Simulation summary

When Cu2CoSiS4 (I-42m) is calculated with r2SCAN, the highest magnetic moment on any atom is 2.28 μ_B, the J_s is 0.00 T and the energy change from FM to the most stable non-FM ordering is -26 meV per magnetic atom. We ran r2SCAN on orthorhombic CuCo2S3 (Imm2) and found that its highest magnetic moment on any atom is 2.05 μ_B, its J_s is 0.00 T, its magnitude of the spin polarization at the Fermi level is 0.0 % and its energy change from FM to the most stable non-FM ordering is -86 meV per magnetic atom. When rhombohedral NiFe2TiO6 (R3) is calculated with HSE06, the highest magnetic moment on any atom is 3.99 μ_B and the J_s is 0.93 T. We ran PBE on Ba2NiIrO6 (Fm-3m) and found that its highest magnetic moment on any atom is 1.66 μ_B, its J_s is 0.44 T and its energy change from FM to the most stable non-FM ordering is 22 meV per magnetic atom. When rhombohedral NiSc7Cl12 (R-3) is calculated with r2SCAN+U (remark: the magnetic order is undecided), the highest magnetic moment on any atom is 0.49 μ_B, the J_s is 0.03 T and the energy change from FM to the most stable non-FM ordering is 1 meV per magnetic atom. When CoSb2O6 (P42/mnm) is measured, the ordered moment is 3.3 μB (powder, for Co, neutron diffraction). When trirutile cobalt antimonate is calculated with r2SCAN+U+rVV10, the highest magnetic moment on any atom is 2.61 μ_B, the J_s is 0.00 T and the energy change from FM to the most stable non-FM ordering is -4 meV per magnetic atom. When orthorhombic NiMn2Cl6 (Pnnm) is calculated with r2SCAN+U, the highest magnetic moment on any atom is 4.49 μ_B. We ran r2SCAN on BaCrS2 (P4/nmm) and found that its highest magnetic moment on any atom is 3.31 μ_B, its J_s is 0.00 T, its magnitude of the spin polarization at the Fermi level is 0.0 % and its energy change from FM to the most stable non-FM ordering is -4 meV per magnetic atom. We ran PBE on Mn2Pt3 (I4/mmm) and found that its highest magnetic moment on any atom is 3.58 μ_B, its J_s is 0.00 T, its magnitude of the spin polarization at the Fermi level is 0.0 % and its energy change from FM to the most stable non-FM ordering is -298.7 meV per magnetic atom. When cubic LuMnRu2 (Fm-3m) is calculated with r2SCAN, the highest magnetic moment on any atom is 3.68 μ_B, the J_s is 0.00 T, the magnitude of the spin polarization at the Fermi level is 0.0 % and the energy change from FM to the most stable non-FM ordering is -97 meV per magnetic atom. When NiFe2O4 (Fd-3m) is measured, the saturation magnetisation is 0.33 T (298 K). When NiFe2O4 (inverse spinel, Fd-3m) is measured, the ordered moment is 4.73 μB (for Fe, octahedral B site, neutron diffraction). When NiFe2O4 (P4122) is calculated with r2SCAN+U, the highest magnetic moment on any atom is 3.94 μ_B, the J_s is 0.32 T and the energy change from FM to the most stable non-FM ordering is -208 meV per magnetic atom. We ran r2SCAN+U on hexagonal molybdenum tribromide (P63/mcm) and found that its highest magnetic moment on any atom is 2.27 μ_B, its J_s is 0.00 T and its energy change from FM to the most stable non-FM ordering is -110 meV per magnetic atom. When CaMnO2 (P21/m) is calculated with r2SCAN+U, the highest magnetic moment on any atom is 4.29 μ_B, the J_s is 0.00 T and the energy change from FM to the most stable non-FM ordering is -15 meV per magnetic atom. We ran r2SCAN+U on HgFeF5 (Immm) and found that its highest magnetic moment on any atom is 4.06 μ_B, its J_s is 0.00 T and its energy change from FM to the most stable non-FM ordering is -62 meV per magnetic atom. When tetragonal Mn3Pd4Pb (P4/mmm) is calculated with r2SCAN, the highest magnetic moment on any atom is 4.27 μ_B, the J_s is 0.00 T, the magnitude of the spin polarization at the Fermi level is 0.0 % and the energy change from FM to the most stable non-FM ordering is -71 meV per magnetic atom. When tetragonal La3B12O2 (I4/mmm) is calculated with PBE, the highest magnetic moment on any atom is 0.20 μ_B, the J_s is 0.00 T, the magnitude of the spin polarization at the Fermi level is 0.0 % and the energy change from FM to the most stable non-FM ordering is -45 meV per magnetic atom. We ran r2SCAN on monoclinic Li6Ni13Si6O32 (C2/m) (remark: the magnetic order is undecided) and found that its highest magnetic moment on any atom is 1.57 μ_B, its J_s is 0.41 T and its magnitude of the spin polarization at the Fermi level is 99 %. We ran r2SCAN on MnFeO3 (P1) and found that its highest magnetic moment on any atom is 3.73 μ_B, its J_s is 0.35 T, its magnitude of the spin polarization at the Fermi level is 100 % and its energy change from FM to the most stable non-FM ordering is -208 meV per magnetic atom. When tetragonal NaCoN (P4/nmm) is calculated with r2SCAN, the highest magnetic moment on any atom is 0.80 μ_B, the J_s is 0.00 T, the magnitude of the spin polarization at the Fermi level is 0.0 % and the energy change from FM to the most stable non-FM ordering is -10.4 meV per magnetic atom. When orthorhombic Mn2FeSn3 (Cmmm) is calculated with r2SCAN, the highest magnetic moment on any atom is 3.32 μ_B, the J_s is 0.00 T, the magnitude of the spin polarization at the Fermi level is 0.0 % and the energy change from FM to the most stable non-FM ordering is -7.6 meV per magnetic atom. When tetragonal BaCoGe2O6 (I4/m) is calculated with r2SCAN+U, the highest magnetic moment on any atom is 2.53 μ_B, the J_s is 0.00 T and the energy change from FM to the most stable non-FM ordering is -1 meV per magnetic atom. When monoclinic ReSeBr3 (C2/m) is calculated with r2SCAN+rVV10, the highest magnetic moment on any atom is 0.35 μ_B, the J_s is 0.00 T and the energy change from FM to the most stable non-FM ordering is -9 meV per magnetic atom. When monoclinic NaFe(SeO4)2 (C2/m) is calculated with r2SCAN, the highest magnetic moment on any atom is 3.93 μ_B and the J_s is 0.00 T. We ran r2SCAN+U on monoclinic BaCo2O4 (C2/m) and found that its highest magnetic moment on any atom is 2.72 μ_B, its J_s is 0.00 T and its energy change from FM to the most stable non-FM ordering is -251 meV per magnetic atom.